t-BaSnF4: calculated and measured properties

Lattice constant a. In the lab it is 4.356 Å (powder, X-ray diffraction), 4.36 Å (tetragonal, powder, precipitated and leached in water, crystallites about 7 by 21 nm, X-ray diffraction), 4.354 Å (tetragonal ordered fluorite-type, powder, diffraction) and 4.344 Å (tetragonal, powder, precipitated and leached in water, crystallites about 14 by 46 nm, X-ray diffraction). Calculations give 4.403 Å with PBE+D3(BJ), 4.392 Å with rev-vdW-DF2 and 4.32 Å with r2SCAN+D3(BJ).

Lattice constant c. Experiment gives 11.48 Å (powder, X-ray diffraction), 11.289 Å (powder, X-ray diffraction) and 11.281 Å (298 K, neutron powder diffraction). Calculations give 10.81 Å with r2SCAN+D3(BJ), 10.87 Å with PBE+D3(BJ) and 10.83 Å with rev-vdW-DF2.

Density. Measurements give 5.15 g/cm³ (tetragonal, X-ray density). Calculations give 4.79 g/cm³ with PBE, 5.232 g/cm³ with PBE+D3(BJ), 5.27 g/cm³ with rev-vdW-DF2, 5.49 g/cm³ with r2SCAN+rVV10, 5.46 g/cm³ with HSE06+D3, 5.468 g/cm³ with r2SCAN+D3(BJ), 4.99 g/cm³ with HSE06, 5.35 g/cm³ with optB86b-vdW, 5.28 g/cm³ with r2SCAN+U and 5.29 g/cm³ with r2SCAN.

Highest zone-center phonon (calculated without LO-TO splitting). Measurements give 467 cm⁻¹ (powder, Raman at ambient pressure). Calculations give 437.4 cm⁻¹ with PBE+D3(BJ) and 457 cm⁻¹ with r2SCAN+rVV10.